Simulation summary

[PW91] cubic lithium bismuthide: Hill-averaged Poisson ratio = 0.182
[PBE+D3(BJ)] ReMoS2Te2 [P3m1]: a = 3.284 Å, lattice constant c = 12.86 Å, D_calc = 8.317 g cm⁻³, mean nearest-neighbour distance = 2.506 Å, minimum first-shell coordination distance d_min of S = 2.364 Å, distance from S to its farthest first-shell neighbor = 2.408 Å
[DFT-LDA] ordered Sn0.25Ge0.75 [P3m1]: a = 4.122 Å, lattice constant c = 13.57 Å, D_calc = 5.598 g cm⁻³, mean nearest-neighbour distance = 2.498 Å
[GW (G₀W₀@PBE)] ordered Ga0.75Al0.25P0.5As0.5 [Cm]: calculated smallest direct gap = 2.132 eV
[GGA-PBEsol] ScCsSeTe [Fmmm], on the lattice of CsAlSeTe: direction-averaged hole mass mh (harmonic mean) = 1.490 m_0
[AM05] Cd2SrS3 [Cmmm]: formation energy from the elements = -0.92 eV/atom
[GGA-PBEsol] MoS2, sheet: electron band mass = 0.46 m_0
[GGA-PBE] Fe2Pt2Co3 [I4/mmm], -1.5% biaxial strain in the (100) plane: average DOS within approximately ±0.2 eV of the Fermi level = 1.057 states/eV per atom, spin polarization around the Fermi energy = -66.88 %, maximum atom-resolved spin moment = 2.745 μB, elastic strain energy = 6.668 meV/atom, average in-plane stress (tensile positive) = -5.653 GPa
[r2SCAN+D3(BJ)] P4S5 (tetraphosphorus pentasulfide) [P21/m], at 1 GPa: distance from P to its farthest first-shell neighbor = 2.290 Å, volume change = -5.533 %
[PBE0@PBE] ordered In0.5Al0.5P0.5As0.5 [P3m1], +1% biaxial strain in the (0001) plane, other dimensions held: calculated smallest direct gap = 2.502 eV
[GGA-PBE] CoMnS [F-43m]: magnetic moment per atom = 1.33 μ_B/atom
[HSE06@PBE] MgZn2O3 [P3m1], -1.5% biaxial strain in the (0001) plane: calculated smallest direct gap = 2.974 eV; vs lab value: MgZn2O3 (alloy, P63mc): band gap = 3.99 eV (film, optical transmission)
[GGA-PBE] CrYB2 [P63/mmc]: a = 3.431 Å, lattice constant c = 10.39 Å
[PET-OMAD-S (machine-learned potential)] GeTe (germanium telluride), 2D sheet: wavenumber of the lowest-lying optical phonon at the Brillouin zone centre (negative if imaginary) = 32.16 cm⁻¹
[r2SCAN+rVV10] BN (boron nitride) [Fmm2], -3% uniaxial strain along [010]: wavenumber of the lowest-lying optical phonon at the Brillouin zone centre (negative if imaginary) = 759.1 cm⁻¹
[DFT-LDA] GeSi3C4 [P3m1], -0.5% biaxial strain in the (0001) plane: elastic strain energy = 1.021 meV/atom, average in-plane stress (tensile positive) = -3.019 GPa
[GGA-PBE] GeSi2 [Cm], +1.5% uniaxial strain along [001]: direction-averaged hole mass mh (harmonic mean) = 0.172 m_0, elastic strain energy = 1.809 meV/atom, uniaxial stress σ (positive in tension) = 1.821 GPa
[DFT-LDA] antifluorite sodium telluride: K0 = 23 GPa
[GW (G₀W₀@LDA)] cubic perovskite calcium hafnate, at 8 GPa: calculated bandgap = 5.54 eV
[rev-vdW-DF2] PbSiCSn [Pmm2], -1% uniaxial strain along [010]: a = 3.128 Å, b-axis lattice constant = 3.378 Å, lattice constant c = 8.521 Å, D_calc = 6.749 g cm⁻³, mean nearest-neighbour distance = 2.215 Å, minimum first-shell coordination distance d_min of Si = 1.834 Å
[HSEsol] PbSnO3 (lead metastannate) [Pm-3m], on the lattice of PbTiO3: calculated bandgap = 4.02 eV; vs lab value: unstrained PbSnO3 (Fd-3m): band gap = 2.8 eV (powder, UV-vis diffuse reflectance)
[GGA-PBE] PbSi4C5 [R3m], -1.2% biaxial strain in the (0001) plane: a = 3.175 Å, lattice constant c = 40.13 Å, D_calc = 5.399 g cm⁻³, mean nearest-neighbour distance = 1.911 Å, minimum first-shell coordination distance d_min of Si = 1.840 Å, distance from Si to its farthest first-shell neighbor = 1.936 Å
[GGA-PBE] cubic BTO [Pm-3m]: K0 = 162 GPa; vs lab value: bulk modulus = 200 GPa (cubic perovskite)
[PBE+rVV10L] Sn3PtS8 [P-3m1]: electron band mass = 0.56 m_0